Calculated properties

formula	symmetry	system	theory	remark	result	experiment
Sr3CdFe2O6	C2/m	+1.6% biaxial strain in the (100) plane, other dimensions held	DFT (PBE)	-	highest spin magnetic moment among all atomic sites 3.044 μB; strain-induced change in total energy 5.563 meV atom⁻¹; mean in-plane stress σ<sub>∥</sub> (positive = tensile) 3.943 GPa	-
Li2TaNbO6	C2	+1% uniaxial strain along [001]	DFT (PBEsol)	-	calculated min. direct gap 3.892 eV	-
MoSSe	P-6m2, hexagonal	+2% isotropic strain within the (0001) plane	vdW-DF-C09	-	hole effective mass m<sub>h</sub>* harmonically averaged over directions 0.715 mₑ; strain-induced change in total energy 11.19 meV atom⁻¹; mean in-plane stress σ<sub>∥</sub> (positive = tensile) 4.642 GPa	-
4H hexagonal silver	-	-	DFT (PBE)	-	average DOS within approximately ±0.2 eV of the Fermi level 0.281 states/eV per atom	-
NbMoSe<sub>3</sub>Te	P3m1, trigonal	-	rev-vdW-DF2	doubtful	net magnetic moment μ 0.03 μ_B/atom	-
Li2AgAl	F-43m	-	PBEsol+D3(BJ)	-	formation energy -0.27 eV per atom	-
K3ZnH5	I4/mcm	+1.5% biaxial strain in the (100) plane	DFT (PBEsol)	-	V/N 16.8 Å³ per atom	unstrained K3ZnH5 (I4/mcm): volume = 17.83 Å³/atom (diffraction)
FeCoPt<sub>2</sub>	Cmmm, orthorhombic	+3% shear deformation between [001] and [010]	PET-OMat-S (machine-learned potential)	-	strain-induced change in total energy 4.306 meV atom⁻¹; σ<sub>shear</sub> 3.336 GPa	-
Pt<sub>2</sub>In<sub>3</sub>Ga	P-4m2, tetragonal	+2% axial strain in the [100] direction	r2SCAN+rVV10	-	calculated band-gap energy 0.00 eV	-
BaSnN<sub>2</sub>C<sub>2</sub>S<sub>2</sub>Cl<sub>2</sub>	Pm, monoclinic	+1.6% isotropic strain within the (001) plane	DFT (PBEsol)	doubtful	hole effective mass m<sub>h</sub>* harmonically averaged over directions 1.040 mₑ	-
LiZn4PBi2	P4/mmm	-	PBEsol+D3	doubtful: it includes the strain energy of another functional's geometry	formation energy 0.12 eV per atom	-
cubic Na3SbSe4	I-43m	-	PET-OMat-S (machine-learned potential)	-	lowest Γ-point phonon frequency excluding acoustic modes (imaginary reported as negative) 49.67 cm^-1	-
Pb3ZrTi2O9	P-3m1	-	DFT (PBE)	-	V/N 13.4 Å³ per atom	-
sodium perrhenate	I4<sub>1</sub>/amd, tetragonal	-	DFT (PBEsol)	-	CBM effective mass 3.04 mₑ	-
cubic barium zirconate	-	-	SevenNet-0 (machine-learned potential)	-	formation energy -3.27 eV per atom	formation enthalpy = -1779.4 kJ/mol, or -3.6884 eV/atom
Cd<sub>6</sub>SnSe<sub>7</sub>	I4/mmm, tetragonal	-	PET-OMat-S (machine-learned potential)	-	Hill shear modulus 27.48 GPa; Hill-averaged Young's modulus 70.83 GPa; C<sub>11</sub> 90.00 GPa; C<sub>12</sub> 41.93 GPa; C<sub>13</sub> 35.06 GPa; C<sub>33</sub> 99.16 GPa	-
KScZr2O6	Pmm2	at 6 GPa	DFT (PBEsol)	doubtful	hole effective mass m<sub>h</sub>* harmonically averaged over directions 2.155 mₑ	-
In<sub>4</sub>S<sub>3</sub>Te<sub>3</sub>	P2/m, monoclinic	-	PBE+D3(BJ)	-	mean In-site bond distance (CN = 6) 2.863 Å	-
Mg3Zn2O5	C2/m	-1.6% biaxial strain in the (001) plane	PBE+D4	-	strain-induced change in total energy 4.953 meV atom⁻¹; mean in-plane stress σ<sub>∥</sub> (positive = tensile) -5.224 GPa	-
GeC	P3m1	-1.5% biaxial strain in the (0001) plane	r2SCAN meta-GGA	-	hole effective mass m<sub>h</sub>* harmonically averaged over directions 0.443 mₑ; strain-induced change in total energy 8.838 meV atom⁻¹; mean in-plane stress σ<sub>∥</sub> (positive = tensile) -8.172 GPa	-
manganese(II) bromide	-	two-dimensional crystal, using the FeBr<sub>2</sub> cell parameters	DFT (PBEsol)	-	highest spin magnetic moment among all atomic sites 4.271 μB	-
lithium indium telluride	R3m, rhombohedral	(0001)-plane biaxial strain: +2%, cell clamped out of plane	DFT (PBEsol)	-	strain-induced change in total energy 4.952 meV atom⁻¹; mean in-plane stress σ<sub>∥</sub> (positive = tensile) 1.336 GPa	-
Ta3Al5	P4/mmm	-	revTPSS	-	calculated band-gap energy 0.00 eV	-
3R-molybdenum diselenide	-	+0.5% isotropic strain within the (0001) plane	rev-vdW-DF2	-	calculated band-gap energy 0.80 eV	MoSe2 (3-layer polytype, R3m): optical gap = 1.51 eV (nanostructure, 2 layers, photoluminescence)
selenium	P3<sub>1</sub>21, trigonal	(0001)-plane biaxial strain: -2.4%, cell clamped out of plane	PBE+D3	-	strain-induced change in total energy 5.497 meV atom⁻¹; mean in-plane stress σ<sub>∥</sub> (positive = tensile) -1.083 GPa	-
PtCuAl<sub>2</sub>	P3m1, trigonal	-	SevenNet-0 (machine-learned potential)	-	V/N 15.1 Å³ per atom	-
rock-salt AgCl	Fm-3m	+3% shear strain between [001] and [110]	DFT (PBEsol)	-	lowest Γ-point phonon frequency excluding acoustic modes (imaginary reported as negative) 112.0 cm^-1; mean electronic dielectric constant ε<sub>∞</sub> 5.474; polarization-averaged long-wavelength refractive index 2.340	unstrained AgCl (Fm-3m): electronic permittivity = 4 (square of refractive index); unstrained AgCl (chlorargyrite, Fm-3m): refractive index = 2.07 (at 589 nm, cubic)
MgZnTe<sub>2</sub>	P3m1, trigonal	(0001)-plane biaxial strain: +2%, cell clamped out of plane	PBE+D3(BJ)	-	strain-induced change in total energy 6.967 meV atom⁻¹; mean in-plane stress σ<sub>∥</sub> (positive = tensile) 1.782 GPa	-
HgZnSSe	R3m, rhombohedral	+2% isotropic strain within the (0001) plane	DFT (PBE)	-	unit-cell parameter a 4.188 Å; lattice parameter c 20.34 Å; theoretical density 6.079 g/cm³; mean nearest-neighbour distance 2.501 Å; shortest center-to-vertex distance in the Se coordination polyhedron 2.469 Å; longest Se bond length in the first coordination shell 2.664 Å	-
Rh<sub>5</sub>B<sub>4</sub>	P6<sub>3</sub>/mmc, hexagonal	-1% axial strain in the [11-20] direction	MACE-MPA-0 (machine-learned potential)	-	strain-induced change in total energy 0.537 meV atom⁻¹; uniaxial stress (+ tensile, − compressive) -1.555 GPa	-
Ga<sub>2</sub>GeSiO<sub>7</sub>	Cm, monoclinic	-	r2SCAN meta-GGA	doubtful	hole effective mass m<sub>h</sub>* harmonically averaged over directions 2.191 mₑ	-
perovskite SrTaNO<sub>2</sub>	I4/mcm, tetragonal	+1.2% isotropic strain within the (001) plane	PET-MAD-S 1.6 (machine-learned potential)	-	strain-induced change in total energy 3.918 meV atom⁻¹; mean in-plane stress σ<sub>∥</sub> (positive = tensile) 3.961 GPa	-